Calculations on 2H-tantalum(IV) sulfide (+1% equibiaxial strain in (0001), other strain components zero) with r2SCAN+D3(BJ) yield a density of states within about 0.2 eV of the Fermi level of 0.787 states/eV per atom, an energy relative to the unstrained cell of 3.452 meV/atom and a mean in-plane stress, positive in tension of 2.703 GPa.

With rVV10, we obtain for alpha-tetrathiafulvalene (C6H4S4) (P21/c) (at 8 GPa) a volume of 10.7 Å³ per atom. Experimentally, C6H4S4 (P21/c) at ambient pressure has a volume of 14.38 Å³/atom (290 K, diffraction).